As measured, unstrained MnGe (B20, P213) has an ordered moment of 1.81 μB (for Mn, neutron powder diffraction).
Task: estimate the HSE12s result for B20-type manganese monogermanide (+3% strain along the [001] axis, no transverse cell relaxation).
Answer: near-Fermi-level density of states (DOS, window half-width ≈ 0.2 eV) 0.502 states/eV per atom, spin polarization P close to the Fermi level -40.56 % and maximum local spin moment 3.694 Bohr magnetons

Q: What does optPBE-vdW give for Ni$_2$Co$_3$In$_3$ in #189 (at the lattice parameters of Pd$_2$Co$_3$In$_3$)?
A: The near-Fermi-level density of states (DOS, window half-width ≈ 0.2 eV) is 1.177 states/eV per atom, the spin polarization P close to the Fermi level is -63.76 % and the maximum local spin moment is 1.471 Bohr magnetons.

Task: estimate the SCAN result for LaIr$_2$Ga$_2$ in #139.
Answer: near-Fermi-level density of states (DOS, window half-width ≈ 0.2 eV) 0.400 states/eV per atom

Q: What does DFT (r2SCAN) give for Ti5C3P2 in R-3m?
A: The near-Fermi-level density of states (DOS, window half-width ≈ 0.2 eV) is 0.453 states/eV per atom.

Task: estimate the DFT (PBEsol) result for TiTaRe$_2$Mo$_2$ in #44 (external pressure of 10 GPa).
Answer: near-Fermi-level density of states (DOS, window half-width ≈ 0.2 eV) 1.077 states/eV per atom

Task: estimate the PBEsol+SOC result for FePt6Ni in P4/mmm (+1% biaxial strain in the (001) plane).
Answer: near-Fermi-level density of states (DOS, window half-width ≈ 0.2 eV) 1.172 states/eV per atom, maximum local spin moment 3.115 Bohr magnetons and maximum on-site orbital magnetic moment (absolute value) 0.093 Bohr magnetons

Task: estimate the DFT (PBEsol) result for Ti6CoAu in I4/mmm.
Answer: near-Fermi-level density of states (DOS, window half-width ≈ 0.2 eV) 1.132 states/eV per atom, G$_{VRH}$ 55.73 GPa, modulus of elasticity (Hill average) 147.8 GPa, elastic constant C$_{11}$ 217.6 GPa, elastic constant C$_{12}$ 97.76 GPa and elastic constant C$_{13}$ 121.2 GPa

Q: What does DFT (PBEsol) give for Ta$_3$Ni in #223 (remark: doubtful: the average over energy may be far from the value at the Fermi level itself, and can even change the other way)?
A: The near-Fermi-level density of states (DOS, window half-width ≈ 0.2 eV) is 0.981 states/eV per atom.

Q: What does DFT (r2SCAN) give for TiTaRh$_5$Pt in #25?
A: The near-Fermi-level density of states (DOS, window half-width ≈ 0.2 eV) is 0.520 states/eV per atom, the G$_{VRH}$ is 154.4 GPa, the modulus of elasticity (Hill average) is 389.3 GPa, the ν (Hill average) is 0.261, the polycrystalline longitudinal sound velocity is 5.927 km s⁻¹ and the transverse elastic wave velocity in the polycrystal is 3.372 km s⁻¹.

Task: estimate the r2SCAN+SOC result for Y2AuPd3 in P4mm (+1% uniaxial strain along [100]) (remark: doubtful).
Answer: near-Fermi-level density of states (DOS, window half-width ≈ 0.2 eV) 0.398 states/eV per atom

Q: What does DFT (LDA) give for Ni$_2$GeSi in #129 (+3% (001) biaxial strain)?
A: The near-Fermi-level density of states (DOS, window half-width ≈ 0.2 eV) is 0.327 states/eV per atom.

Q: What does DFT (LDA) give for ScNi$_2$ in #227 (+2% strain along the [001] axis, no transverse cell relaxation)?
A: The near-Fermi-level density of states (DOS, window half-width ≈ 0.2 eV) is 0.742 states/eV per atom.

In the lab, TaCo2Al (Fm-3m) shows an ordered moment of 0.75 μB (for Co).
Q: What does r2SCAN+SOC give for L21 TaCo$_2$Al?
A: The near-Fermi-level density of states (DOS, window half-width ≈ 0.2 eV) is 0.204 states/eV per atom, the maximum local spin moment is 1.150 Bohr magnetons and the maximum on-site orbital magnetic moment (absolute value) is 0.046 Bohr magnetons.

Q: What does PBEsol+SOC give for Fe6PtPd in Fm-3m?
A: The near-Fermi-level density of states (DOS, window half-width ≈ 0.2 eV) is 1.073 states/eV per atom, the maximum local spin moment is 2.612 Bohr magnetons and the maximum on-site orbital magnetic moment (absolute value) is 0.072 Bohr magnetons.

Task: estimate the PBEsol+SOC result for V6NiBi2 in P-62m.
Answer: near-Fermi-level density of states (DOS, window half-width ≈ 0.2 eV) 1.152 states/eV per atom

Task: estimate the DFT (LDA) result for HfZr$_4$N$_5$ in #139 (+2.4% (001) biaxial strain).
Answer: near-Fermi-level density of states (DOS, window half-width ≈ 0.2 eV) 0.327 states/eV per atom, E$_{strain}$ 25.72 meV per atom and half-trace of the in-plane stress tensor (compression negative) 13.87 GPa

Task: estimate the DFT (PBEsol) result for Co$_3$CuNi$_4$ in #123 (at the lattice parameters of Co$_3$CuAl$_4$).
Answer: near-Fermi-level density of states (DOS, window half-width ≈ 0.2 eV) 1.688 states/eV per atom, spin polarization P close to the Fermi level -81.70 % and maximum local spin moment 1.805 Bohr magnetons

Task: estimate the r2SCAN+SOC result for LiCuAg3Zn4 in Imm2.
Answer: near-Fermi-level density of states (DOS, window half-width ≈ 0.2 eV) 0.256 states/eV per atom

Task: estimate the DFT (PBEsol) result for Ta$_3$Ag in #223.
Answer: near-Fermi-level density of states (DOS, window half-width ≈ 0.2 eV) 1.488 states/eV per atom, G$_{VRH}$ 61.18 GPa, modulus of elasticity (Hill average) 166.6 GPa, elastic constant C$_{11}$ 373.5 GPa, elastic constant C$_{12}$ 114.0 GPa and elastic constant C$_{44}$ 35.01 GPa

Task: estimate the hybrid DFT (HSE06) result for FeGaSn in Pmmm (remark: not the ground state; doubtful).
Answer: near-Fermi-level density of states (DOS, window half-width ≈ 0.2 eV) 0.401 states/eV per atom and average v$_F$ 7.149 10⁵ m/s

Q: What does WC give for Na5CuN2 in I4/mmm?
A: The near-Fermi-level density of states (DOS, window half-width ≈ 0.2 eV) is 0.426 states/eV per atom.

Q: What does DFT (PBEsol) give for YGaPbSi in #123?
A: The near-Fermi-level density of states (DOS, window half-width ≈ 0.2 eV) is 0.484 states/eV per atom, the G$_{VRH}$ is 28.47 GPa, the modulus of elasticity (Hill average) is 74.72 GPa, the elastic constant C$_{11}$ is 105.1 GPa, the elastic constant C$_{12}$ is 60.56 GPa and the elastic constant C$_{13}$ is 43.54 GPa.

Q: What does hybrid DFT (HSE06) give for Pd$_2$NiSn in #129?
A: The near-Fermi-level density of states (DOS, window half-width ≈ 0.2 eV) is 0.276 states/eV per atom, the G$_{VRH}$ is 44.57 GPa, the modulus of elasticity (Hill average) is 122.9 GPa, the elastic constant C$_{11}$ is 210.8 GPa, the elastic constant C$_{12}$ is 144.7 GPa and the elastic constant C$_{13}$ is 155.7 GPa.

Task: estimate the WC result for Ca$_2$RhO$_4$ in #139.
Answer: near-Fermi-level density of states (DOS, window half-width ≈ 0.2 eV) 0.422 states/eV per atom, spin polarization P close to the Fermi level -34.41 % and maximum local spin moment 0.609 Bohr magnetons

Q: What does DFT (r2SCAN) give for HfCo$_2$NiGe$_2$ in #115?
A: The near-Fermi-level density of states (DOS, window half-width ≈ 0.2 eV) is 1.029 states/eV per atom.

Q: What does HSEsol give for NiAg$_5$In$_4$ in #12?
A: The near-Fermi-level density of states (DOS, window half-width ≈ 0.2 eV) is 0.340 states/eV per atom.

Task: estimate the DFT (r2SCAN) result for Pd$_7$Al in #2.
Answer: near-Fermi-level density of states (DOS, window half-width ≈ 0.2 eV) 1.151 states/eV per atom

Q: What does DFT (PBEsol) give for Zr$_4$O$_2$SbS in #187?
A: The near-Fermi-level density of states (DOS, window half-width ≈ 0.2 eV) is 0.488 states/eV per atom.

Task: estimate the DFT (LDA) result for Ti4CdSiC2 in P-6m2 (with the lattice vectors of Ti4InSiC2).
Answer: near-Fermi-level density of states (DOS, window half-width ≈ 0.2 eV) 0.456 states/eV per atom

Task: estimate the DFT (LDA) result for Y$_2$IrNi$_3$ in #166.
Answer: near-Fermi-level density of states (DOS, window half-width ≈ 0.2 eV) 0.924 states/eV per atom

Q: What does r2SCAN+SOC give for Ni$_2$CuSn in #225 (-1% (111) biaxial strain)?
A: The near-Fermi-level density of states (DOS, window half-width ≈ 0.2 eV) is 0.512 states/eV per atom, the average v$_F$ is 6.494 10⁵ m/s, the E$_{strain}$ is 2.641 meV per atom and the half-trace of the in-plane stress tensor (compression negative) is -3.358 GPa.

Q: What does LAK give for NaFe$_2$BiO$_6$ in #146 (non-spin-polarized)?
A: The near-Fermi-level density of states (DOS, window half-width ≈ 0.2 eV) is 1.363 states/eV per atom.